Calculated properties

GdOF [R-3m] / LDA / maximum local spin moment: 6.888 Bohr magnetons
MnFe2ZnN [P4/mmm, No. 123] / HSE06 / frequency of the lowest Γ-point optical mode (negative values denote imaginary frequencies): 146.7 1/cm
Mo2Ru3Ag2Rh [Amm2, No. 38] / WC / density of electronic states g(E) within roughly 0.2 eV on either side of the Fermi level: 0.732 states/eV per atom
SiGe9 [I-4m2] / MACE-MPA-0 (machine-learned potential) (remark: without LO-TO splitting) / highest phonon wavenumber at q = 0 (without LO–TO splitting): 343 1/cm
Ag3CuCl4 [I-42m, No. 121], +2.4% biaxial strain in the (100) plane / HSE06 (remark: without LO-TO splitting) / highest phonon wavenumber at q = 0 (without LO–TO splitting): 212 1/cm
Zr2VB4 [Immm, No. 71], +2.4% biaxial strain in the (001) plane, other dimensions held / PBEsol / frequency of the lowest Γ-point optical mode (negative values denote imaginary frequencies): 170.0 1/cm
ZrCd2 [Fddd, No. 70] / PBEsol / density of electronic states g(E) within roughly 0.2 eV on either side of the Fermi level: 0.801 states/eV per atom / direction-averaged Drude plasma frequency: 3.433 eV / directionally averaged resistivity–mean free path product: 16.41 10⁻¹⁶ Ω m²
Sn5SSe2Te2 [R3m, No. 160], on the lattice of Pb5SSe2Te2 / PBEsol (remark: without LO-TO splitting) / highest phonon wavenumber at q = 0 (without LO–TO splitting): 182 1/cm
Ba2ScAgO4 [P4/mmm] / r2SCAN / calculated band gap: 2.32 eV
ScBi3Se2Te4 [Pm, No. 6] / HSE06+D3(BJ) / maximum phonon frequency at Γ (simulation cell): 236.4 1/cm
HgSb2Se2Cl2 [C2/m, No. 12], +2.4% biaxial strain in the (001) plane, other dimensions held / evGW@r2SCAN / calculated lowest direct bandgap: 2.131 eV
CuAg3Ge2Se2Te4 [P1, No. 1] / PET-OMat-S (machine-learned potential) / Voigt–Reuss–Hill shear modulus: 12.53 GPa / Young's modulus E in the Hill approximation: 34.26 GPa / maximum phonon frequency at Γ (simulation cell): 220.8 1/cm / formation energy referenced to the Cmc21 phases of Ag2GeSeTe2 and Cu2GeSeTe2: 3.205 meV/atom / Poisson's ratio from the Hill-averaged bulk and shear moduli: 0.367 / polycrystalline longitudinal sound velocity: 3.234 km/s
SrZn2N2 [P-3m1] / r2SCAN / calculated band gap: 0.94 eV [experimental value: band gap 1.6 eV (powder)]
W3MoC4 [Pmm2, No. 25] / PBEsol / electrical resistivity at 300 K: 10.1 uOhm cm
Ga3AlP2As2 [Pmm2, No. 25], at 1 GPa / AK13 / calculated band gap: 2.20 eV
PoO2 [Fm-3m, No. 225] / HISS+SOC / calculated band gap: 2.14 eV
Mn2Ge [P6_3/mmc, No. 194], -0.5% biaxial strain in the (0001) plane / PBEsol+DMFT / maximum long-time d-shell magnetic moment in the paramagnetic phase: 3.222 Bohr magnetons / largest unscreened (instantaneous) d-shell local moment: 3.447 Bohr magnetons
In4Al2N5Sb [P3m1, No. 156] / PET-MAD-S 1.6 (machine-learned potential) (remark: without LO-TO splitting) / highest phonon wavenumber at q = 0 (without LO–TO splitting): 781 1/cm
Ti3VC2Sn2 [P3m1, No. 156] / PBEsol / density of electronic states g(E) within roughly 0.2 eV on either side of the Fermi level: 0.589 states/eV per atom / Voigt–Reuss–Hill shear modulus: 99.30 GPa / Young's modulus E in the Hill approximation: 244.5 GPa / elastic modulus C11: 274.4 GPa / elastic modulus C12: 87.37 GPa / elastic modulus C13: 89.55 GPa
CsRbNa2SeTe [P4mm, No. 99] / LDA (remark: doubtful: it includes the strain energy of another functional's geometry) / formation energy referenced to the P4mm phases of Rb2Na2SeTe and Cs2Na2SeTe: 0.519 meV/atom
GaCl [C2/m], +2.4% shear strain between [100] and [010] / HSE06+D3 / frequency of the lowest Γ-point optical mode (negative values denote imaginary frequencies): 70.83 1/cm
Al3PAs2 [P63mc] / PBEsol / hole conductivity effective mass (directional harmonic mean): 0.318 m_e / Voigt–Reuss–Hill shear modulus: 40.02 GPa / Young's modulus E in the Hill approximation: 102.3 GPa / elastic modulus C11: 136.1 GPa / elastic modulus C12: 53.93 GPa
ZnSe, at 2 GPa / MACE-MPA-0+D3(BJ) (machine-learned potential) (remark: without LO-TO splitting) / highest phonon wavenumber at q = 0 (without LO–TO splitting): 217 1/cm [experimental value: ZnSe (zinc blende, F-43m) at ambient pressure: highest zone-centre phonon 205 cm⁻¹ (powder, 300 K, Raman scattering)]
WNi2 [Immm, No. 71], +2% biaxial strain in the (001) plane, other dimensions held / PBEsol / density of electronic states g(E) within roughly 0.2 eV on either side of the Fermi level: 0.627 states/eV per atom / avg. Fermi velocity vF: 4.090 10⁵ m/s / energy relative to the unstrained structure: 18.55 meV/atom / average in-plane stress (σxx + σyy)/2 (tensile > 0): 11.74 GPa
Ba2Se2S [Cmc21] / r2SCAN / total (electronic + ionic) dielectric constant: 15.0
BaCaAgAu2 [I-4m2, No. 119] / PBEsol / electrical resistivity at 300 K: 18.2 uOhm cm
CsBr [R3m, No. 160] / MS2 (remark: doubtful: it includes the strain energy of another functional's geometry) / relative energy E_rel vs. the CsCl-type polymorph: 7.46 meV/atom
LuScSi [I4/mmm, No. 139] / r2SCAN / elastic modulus C33: 212.1 GPa / elastic modulus C44: 55.15 GPa / Poisson's ratio from the Hill-averaged bulk and shear moduli: 0.212 / polycrystalline longitudinal sound velocity: 5.036 km/s / transverse acoustic velocity vT in polycrystalline form: 3.045 km/s / elastic Debye temperature θD: 359.5 K
CoSb2-type IrN2, +1.2% biaxial strain in the (010) plane / HISS / calculated band gap: 1.46 eV
Sn2PbSi [C2, No. 5], on the lattice of Sn2GeSi / rev-vdW-DF2 / density of electronic states g(E) within roughly 0.2 eV on either side of the Fermi level: 0.056 states/eV per atom
RuRh2Pd [P4/mmm, No. 123] / PBEsol / elastic Debye temperature θD: 478.7 K
α-Ti [P63/mmc] / PET-OMAD-S (machine-learned potential) / atomic volume: 16.7 Å^3/atom [experimental value: volume 17.66 Å³/atom (diffraction)]